Simulation summary

Compound & Space group & Case & observed & Theory & Remark & Result \\
\hline
Cd2HgSSe2 & Imm2 & (100) surface, 8.5 Å film & - & Stillinger-Weber (force field) & - & surface energy per unit area 0.73 J/m2 \\
LuHf$_{2}$Zr & P$\bar{6}$m2 & (11$\bar{2}$0) facet, 4.8-Å-thick slab & - & DFT (PBEsol) & - & DOS within ~0.2 eV of E$_{F}$ 1.516 states/eV per atom \\
Si$_{2}$GeC & Cm & (010) facet, 3.4-Å-thick slab & - & DFT (PBEsol) & - & ionization potential 4.94 eV \\
O$_{6}$Pb$_{2}$SSe & Pm, no. 6 & - & - & DFT-LDA & doubtful: it includes the strain energy of another functional's geometry & E$_{form}$ -1.44 eV per atom \\
Cu$_{2}$Ag$_{2}$In$_{3}$Sn & Pmm2 & - & - & DFT-LDA & doubtful: it includes the strain energy of another functional's geometry & mixing enthalpy with respect to Pmm2 Cu$_{4}$In$_{3}$Sn and Pmm2 Ag$_{4}$In$_{3}$Sn 27.94 meV/atom \\
TaMoN & P4/nmm & O$_{N}$ center, sublattice concentration 1/8 & - & LAK & - & DOS within ~0.4 eV of E$_{F}$ 0.254 states/eV per atom \\
Y$_{2}$GeSiO$_{7}$ & Cm & - & - & DFT (PBEsol) & - & mean atomic volume 13.5 Å^3/atom \\
MnCo & P$\bar{6}$m2 & (11$\bar{2}$0) facet, 6.1-Å-thick slab & - & DFT (PBEsol) & doubtful & surface energy per unit area 3.83 J/m2 \\
Si$_{3}$C & Imm2 & (110) facet, 16.1-Å-thick slab & - & DFT (PBEsol) & - & E$_{vac}$ − E$_{F}$ 4.50 eV \\
Fe2PtNi3 & P4/mmm & - & - & DFT (PBEsol) & - & c$_{13}$ 181.1 GPa; c$_{33}$ 294.2 GPa; c$_{44}$ 125.8 GPa; maximum atom-resolved spin moment 2.639 μ_B; Poisson's ratio from the Hill-averaged bulk and shear moduli 0.314; longitudinal wave speed c$_{L}$ in a polycrystal 5.530 km/s \\
TaWN$_{2}$ & Imm2 & (100) facet, 7.2-Å-thick slab & - & r2SCAN meta-GGA & - & surface energy per unit area 2.52 J/m2 \\
muriate of potash (KCl) & - & neutral Va$_{Cl}$ center, 32 atoms per supercell & - & DFT (PBE) & - & maximum atom-resolved spin moment 0.010 μ_B \\
Be$_{2}$CdZnTe$_{2}$Se$_{2}$ & Cm & - & - & DFT (PBEsol) & - & m$_{e}$* 0.16 m₀ \\
tetragonal potassium antimony hexafluoride & P4$_{2}$/mcm & - & - & DFT (PBEsol) & - & E$_{form}$ -2.58 eV per atom \\
YScAlInN$_{4}$ & Pmm2 & - & - & HSE06 hybrid DFT & - & calculated energy band gap 2.55 eV \\
WTiSe$_{4}$ & P$\bar{6}$m2 & Nb$_{W}$ center, sublattice concentration 1/4 & - & GFN1-xTB (tight binding) & doubtful: it relaxed to a cell whose proportions differ from the given one's by over 8% & DOS within ~0.4 eV of E$_{F}$ 0.782 states/eV per atom \\
InGaS$_{2}$ & P$\bar{3}$m1 & 2D sheet, 2-layer & - & HSE06@PBE & doubtful & ionization potential 6.81 eV \\
red copper oxide (Cu$_{2}$O) & Pn$\bar{3}$m & - & formation enthalpy = -168.6 kJ/mol (cubic) & PBE+D3 & doubtful: it includes the strain energy of another functional's geometry & E$_{form}$ -0.31 eV per atom \\
CoFe & Pm$\bar{3}$m & (110) facet, 9.9-Å-thick slab & - & DFT (PBEsol) & - & mean NN distance 2.385 angstrom; film thickness t from the outermost nuclear positions 7.977 angstrom; closest atom–atom distance 2.327 angstrom \\
ZrSeS$_{2}$ & Pm & - & - & r2SCAN+rVV10 & - & direction-averaged hole mass m$_{h}$ (harmonic mean) 0.608 m₀ \\
CdHgSSe & R3m & (11-20) surface, 8.6 Å film & - & DFT (PBE) & - & electron affinity 4.65 eV \\
Ge$_{2}$SSe & Pm & 2D sheet, 1L nanosheet & bulk Ge2SSe (alloy, Pnma): band gap = 1.38 eV (polarised absorption and photoreflectance) & GLLB-SC & - & calculated energy band gap 2.11 eV \\
Nb4AsP3 & Pmm2 & - & - & DFT (PBEsol) & - & DOS within ~0.4 eV of E$_{F}$ 0.263 states/eV per atom \\
hafnium zirconate (HfZrO$_{4}$) & Pc & (010) facet, 10.5-Å-thick slab & - & r2SCAN meta-GGA & - & surface energy per unit area 1.47 J/m2 \\